[MACE-MPA-0 (machine-learned potential)] orthorhombic AgCa2GaRh in Imm2: bulk modulus B = 52 GPa
[r2SCAN] Ba2YSbO6 in R-3: bulk modulus B = 145 GPa
[MACE-MPA-0 (machine-learned potential)] trigonal AlB3P2Sb2 in P3m1: bulk modulus B = 96 GPa
[SevenNet-l3i5 (machine-learned potential)] monoclinic Ba2In3Mg in Cm: bulk modulus B = 29 GPa
[LDA] tetragonal GaI4LiNa2 in I4/mmm: bulk modulus B = 23 GPa
[PBEsol] hexagonal Br5ClCs6 in P-62m: bulk modulus B = 13 GPa
[MACE-MPA-0 (machine-learned potential)] triclinic AlOPSeTe2 in P1: bulk modulus B = 21 GPa
[r2SCAN] trigonal Te in P3121, external pressure of 0.5 GPa: bulk modulus B = 21 GPa; vs expt.: Te (P3221) at ambient pressure: bulk modulus 19 GPa